[DFT (PBE)] Mg7Bi (P-6m2): calculated band gap = 0.00 eV
[DFT (PBE)] Cs4PbMnSe4 (I222): largest atomic moment = 4.14 μB, magnetisation = 0.00 T, lead of parallel spins over the best other order = -1 meV per magnetic atom
[r2SCAN meta-GGA] K2BaPo2 (P-3m1): formation energy = -1.37 eV per atom
[r2SCAN meta-GGA] Cu2GeSe3 (Cm): formation energy = -0.23 eV per atom; vs measured: Cu2GeSe3 (Cc): formation enthalpy = -170 kJ/mol (at 298 K, by electromotive force measurements)
[r2SCAN+D4] As4S7 (P1): density = 2.64 g/cm³
[r2SCAN+U+V (U and V by linear response)] KNiCl3 (Pm-3m), element: Ni: band gap by r2SCAN+U+V = 3.59 eV
[r2SCANh] CuNiO(SO4) (C2/c): volume = 10.8 Å³ per atom
[r2SCAN+U] FeNbF6 (P-1): volume = 14.3 Å³ per atom; vs measured: volume = 14.52 Å³/atom (diffraction)
[r2SCAN meta-GGA] Hf6Ir7Al16 (Fm-3m): formation energy = -0.90 eV per atom
[DFT (PBE)] GeS2 (I-42d): magnetic moment = 0.00 μB per atom
[r2SCAN meta-GGA] LiHgZr2Te4 (P-3m1): bulk modulus = 23 GPa
[r2SCAN+U+rVV10] K2MnCl6 (Fm-3m): calculated band gap = 1.04 eV
[r2SCAN meta-GGA] LiSrAs (P6_3/mmc): shear modulus = 36 GPa, Young's modulus = 85 GPa
[r2SCAN meta-GGA] Cs2CdTl7 (P4mm): formation energy = -0.11 eV per atom
[r2SCAN meta-GGA] Ba2PdPt2B2 (C2/m): formation energy = -0.61 eV per atom
[r2SCAN meta-GGA] BaMn2Bi2 (I4/mmm): largest atomic moment = 4.28 μB, magnetisation = 0.00 T, lead of parallel spins over the best other order = -255.7 meV per magnetic atom; vs measured: ordered moment = 3.83 μB (ThCr2Si2-type, single crystal, for Mn, 4 K, single-crystal neutron diffraction)
[HSE06 hybrid DFT] LuTaO4 (Cmc2_1): calculated least direct gap = 5.49 eV, density = 8.88 g/cm³, energy above competing phases = 93 meV/atom; vs measured: LuTaO4 (phase not stated): density = 9.75 g/cm³
[r2SCAN+rVV10] CoTaTe2 (P3m1): volume = 23.7 Å³ per atom; vs measured: CoTaTe2 (P21/c): volume = 22.21 Å³/atom (298 K, diffraction)
[r2SCAN meta-GGA] CeIr6B5 (P-6): volume = 12.2 Å³ per atom
[r2SCAN meta-GGA] ScCo2Si2 (Pbcm): density = 5.71 g/cm³, energy above competing phases = 81 meV/atom, cohesive energy = 5.20 eV/atom, states at Fermi level = 0.48 per eV per atom
[DFT (PBE)] ordered Sr0.5Ca0.5O (R-3m), NSP calculation: volume = 15.8 Å³ per atom
[r2SCAN meta-GGA] CoTi2S4 (Fd-3m): density = 3.72 g/cm³, energy above competing phases = 30 meV/atom, cohesive energy = 5.01 eV/atom, states at Fermi level = 0.42 per eV per atom
[r2SCAN+U, by a search for non-collinear orders] Zn2Fe2O5 (P6_3/mmc): net moment with spins free to turn = 0.00 μB per formula unit
[HSE06 hybrid DFT] Mg3Fe9Cr4O24 (P1): band gap by HSE06 = 2.10 eV
[r2SCAN+rVV10] K3GdAs2S8 (C2/c) (remark: the magnetic order is undecided): largest atomic moment = 6.99 μB, magnetisation = 0.22 T, lead of parallel spins over the best other order = 0.0 meV per magnetic atom
[r2SCAN meta-GGA] Na4Ti5O12 (P-3): density = 3.73 g/cm³, energy above competing phases = -14 meV/atom, cohesive energy = 5.93 eV/atom
[r2SCAN meta-GGA] LiBiPd2O4 (P4/nmm): density = 7.86 g/cm³, energy above competing phases = -53 meV/atom, cohesive energy = 4.08 eV/atom
[r2SCAN+D4] SeBrCl3 (I-43m): formation energy = -0.40 eV per atom
[r2SCAN meta-GGA] Li3Mg2Zr2B2 (P-6m2): volume = 18.5 Å³ per atom
[DFT (PBE)] Ba2FeH6 (Fm-3m): density = 4.57 g/cm³, energy above competing phases = -132 meV/atom, cohesive energy = 2.95 eV/atom
[r2SCAN meta-GGA] VO (C2/m): formation energy = -2.22 eV per atom; vs measured: VO (Fm-3m): formation enthalpy = -420 kJ/mol (298 K)
[HSE06 hybrid DFT] NaMgBO3 (C2/c): calculated least direct gap = 5.66 eV